compound; space group; case; functional; remark; result; measured
monoclinic MgAlPO5; P21/c, monoclinic; +2.25% shear, axes [010] and [001]; PET-OMat-S (machine-learned potential); without LO-TO splitting; ω_max(Γ) 1140 cm^-1; -
tetragonal MnNi3; P4/mmm, tetragonal; -; PBEsol; -; net magnetization 0.0 Bohr magnetons per atom; MnNi3 (Cu3Au type, Pm-3m): saturation moment per atom = 1.1 μB (0 K, ordered)
cubic LaAlO3; -; +1.5% strain applied along the [110] axis; r²SCAN+D3(BJ); -; conduction-band effective mass 0.54 mₑ; -
Mo2SSe3; P3m1; -; optB88-vdW; -; mean atomic volume 21 Å3/atom; -
1T-HfSe2; P-3m1; -; PBE+D3(BJ); -; "a 3.714 Å; unit-cell parameter c 6.080 Å; density 7.692 g/cm3; average nearest-neighbour interatomic distance 2.666 Å; minimum distance from Hf to any other atom 2.666 Å"; a = 3.76 Å (1T, single crystal, 20 K, electron diffraction in EELS spectrometer), density = 7.46 g/cm³
trigonal AgCu2Sn; P3m1, trigonal; -; PBE; -; ΔHf 0.1 eV atom⁻¹; -
monoclinic CoNiAl2; P21, monoclinic; -2% strain applied along the [100] axis; AM05; -; N(E) within ~0.2 eV of EF 0.749 states/eV per atom; -
cubic LaS; Fm-3m, cubic; constrained to the LaSe lattice; r2SCAN; -; "N(E) within ~0.2 eV of EF 0.631 states/eV per atom; ⟨vF⟩ 6.537 10⁵ m/s"; -
In6PAs4Sb; Pm; -; PBE; -; ΔHf -0.2 eV atom⁻¹; -
Tb3Mn2C6; P63/m; -; PBE; -; mean atomic volume 13 Å3/atom; -
rhombohedral AgFeOTe; R3m, rhombohedral; -; PBE; not the ground state; net magnetization 0.9 Bohr magnetons per atom; -
trigonal AlVC2; P3m1, trigonal; biaxially strained by +1% in the (0001) plane; PBE; -; mean atomic volume 12 Å3/atom; -
orthorhombic Ga4P2AsSb; Pmm2, orthorhombic; biaxially strained by -1% in the (100) plane; LDA; -; theoretical VBM–CBM gap 0.2 eV; -
rhombohedral NaLa2FeO6; R-3, rhombohedral; -; r2SCAN; -; maximum local spin moment 2.576 μB; -
monoclinic Rb2MoO4; -; +1.5% strain applied along the [100] axis; PBE; doubtful; conduction-band effective mass 2.17 mₑ; -
tetragonal AgInS2; I-42d, tetragonal; constrained to the AgInSe2 lattice; PBE; without LO-TO splitting; ω_max(Γ) 256 cm^-1; -
rhombohedral ordered Mg0.5Zn0.5O; R3m, rhombohedral; -; PBEsol; -; theoretical VBM–CBM gap 1.5 eV; Mg0.5Zn0.5O (alloy, P63mc): band gap = 4.5 eV (film)
monoclinic ScGaSi2O7; C2, monoclinic; constrained to the ScInSi2O7 lattice; LDA; -; conduction-band effective mass 0.57 mₑ; -
Zr2Br5Cl3; P1; +2.4% biaxial strain in the (010) plane; PBE+D3(BJ); -; mean atomic volume 32 Å3/atom; -
α-berlinite (AlPO4); -; biaxially strained by +1% in the (0001) plane; PBE; doubtful; hole conductivity effective mass (directional harmonic mean) 3.853 mₑ; -
hexagonal MoSeTe; P-6m2, hexagonal; -; HSE06@PBE; -; theoretical direct gap Eg,dir 1.143 eV; -
rhombohedral In2Al2O3S3; R3, rhombohedral; P = 15 GPa; PBE+D3; -; N(E) within ~0.2 eV of EF 0.168 states/eV per atom; -
hexagonal LiBaBi; P-62m, hexagonal; -; PBE+D3; -; hole conductivity effective mass (directional harmonic mean) 0.137 mₑ; -
monoclinic Pt5Pd2NiSi8; Pm, monoclinic; -1.2% strain applied along the [010] axis; r2SCAN; -; N(E) within ~0.4 eV of EF 0.266 states/eV per atom; -